Compound & Space group & Case & Theory & Remark & Result & experiment \\
\hline
MgZn₂O₃ & Cm, #8 & +1% biaxial strain in the (010) plane & MACE-MPA-0+D3(BJ) (machine-learned potential) & - & average volume per atom 12.2 A^3/atom & - \\
LiAuCl₂ & P4/mmm, #123 & - & r²SCAN & doubtful: it includes the strain energy of another functional's geometry & ΔHf -0.76 eV per atom & - \\
Ge₄Sn₂S₄TeSe & Amm2, #38 & - & PBE & - & hole effective mass mh* harmonically averaged over directions 0.165 mₑ & - \\
PbFCl-type SrFCl & - & - & PET-MAD-S 1.6 (machine-learned potential) & - & average volume per atom 19.9 A^3/atom & volume = 19.74 Å³/atom (diffraction) \\